Calculated properties

- Ge5 Sn1 in #156: r2SCAN+SOC density of states within about 0.2 eV of the Fermi level 0.034 states/eV per atom
- Hf3 N8 Si3 in #174: DFT-r2SCAN bulk modulus 171 GPa
- Ga2AlN3 in Imm2: DFT-PBEsol lowest optical phonon at the zone centre (negative if imaginary) 173.5 cm⁻¹, mean electronic relative permittivity 5.439, long-wavelength refractive index (mean over directions) 2.332
- 4H-ZnS in P63mc, +0.75% biaxial strain in the (0001) plane: DFT (LDA) electron effective mass 0.16 electron masses; vs experiment: unstrained ZnS (F-43m): electron mass = 0.2 m_e (infrared cyclotron resonance in pulsed fields)
- tetragonal K$_{2}$SnCl$_{6}$: DFT-PBE electron effective mass 0.70 electron masses
- K3NaW2O6 in P-3: MS2 volume 20 Å³ per atom
- CdMnTe2 in Pm: LDA (VWN) largest spin moment on one atom 4.112 μB
- Mn3 O6 Te1 in #148, -1% uniaxial deformation along [11$\bar{2}$0]: DFT-PBEsol lattice constant c 10.74 Å, density 5.379 g/cm³, mean distance to the nearest neighbour 1.993 Å, shortest distance from O to its first shell of neighbours 1.952 Å, longest distance from O to its first shell of neighbours 2.436 Å, mean transverse strain 0.385 %; vs experiment: unstrained Mn3 O6 Te1 (Mg3TeO6 type, R-3): density = 5.31 g/cm³ (X-ray density); unstrained Mn3 O6 Te1 (trigonal corundum-related, Mg3TeO6 type, R-3): a = 8.868, c = 10.673 Å (300 K, powder diffraction)